Calculated properties

compound	symmetry	case	experiment	method	remark	result
hexagonal CdTe	-	Ga atom occupying a Cd lattice site, Ga doping level: 5.56%	-	DFT-r2SCAN	doubtful	total magnetic moment per cell 0.499 μ_B; maximum site-projected spin moment 0.122 μ_B
CoAu	P4/mmm	-	-	RPBE	-	mean atomic volume 15.2 Å3/atom
CNTaTi	P4/mmm, #123	neutral Ta vacancy, supercell size: 32 atoms, reference: pure elements	-	DFT-PBEsol	doubtful: it includes the strain energy of another functional's geometry	defect formation energy 3.16 eV
ordered WS1.5Se0.5	P3m1, #156	-	-	rev-vdW-DF2	-	a 3.202 Å; lattice parameter c 12.57 Å
Na3As-type Na3Sb	-	-	band gap 1.1 eV (hexagonal, n-type photocathode)	SCAN	-	calculated band gap 0.93 eV
AlBBaF2O3	P-62c, #190	La atom occupying a Ba lattice site, La doping level: 25%	-	DFT-r2SCAN	-	a 4.877 Å; lattice parameter c 9.256 Å; mean distance between the dopant and its 12 nearest neighbours 2.826 Å; atomic volume change ΔΩ/Ω_0 -1.414 %
ScAl5N6	C2/m	-	-	DFT-r2SCAN	-	enthalpy of formation -1.57 eV/atom
In4Ga3AlN8	P-4	-	-	DFT-PBE	-	a 4.781 Å; lattice parameter c 9.529 Å
CHfNZr(11-20)	R3m, #160	4.9 Å thick film	-	DFT-PBEsol	-	density of electronic states g(E) within roughly 0.2 eV on either side of the Fermi level 0.381 states/eV per atom
L12 AuCu3(111)	-	12.9 Å thick film	-	PBEsol+D3	-	E_vac − E_F 4.99 eV
Na3AsSe4	P-421c	(100) surface, 7.4 Å film	-	DFT-PBE	-	average nearest-neighbor distance 2.586 Å; distance between the top and bottom atomic planes of the slab 7.508 Å; shortest interatomic contact 2.331 Å
ordered Ba0.5Sr0.25Ca0.25TiO3	I4/mmm, #139	-	-	DFT-r2SCAN	doubtful	harmonic average of the effective mass of holes over crystal directions 1.205 m₀
beta-PbO	Pbcm	sheet, 2 layers	bulk PbO (P4/nmm): smallest direct gap 2.84 eV (300 K, optical absorption)	HSE06@PBE	-	calculated minimum direct energy gap 3.589 eV
Ac4Ge2HgLi	R-3m, #166	Al atom occupying a Hg lattice site, 1/4 substitution	-	DFT-r2SCAN	doubtful: the cells may differ in a second way, such as a distortion that only some of them made, so their differences needn't come from the stated change	substitutional energy 0.37 eV
Ca2Ge4HfMg2Sc	Amm2, #38	-	-	PET-OMat-S (machine-learned potential)	-	G_H 49.07 GPa; Hill-averaged Young's modulus 118.3 GPa; highest Γ-point phonon frequency of the simulation cell 274.4 1/cm; enthalpy of mixing ΔH_mix from the Cmmm end members CaMgHfGe2 and CaMgScGe2 -3.023 meV atom⁻¹
AsGeSe	Pnna, #52	2D sheet, 2-layer	-	PBE+D3(BJ)	-	cleaving energy 0.38 J m⁻²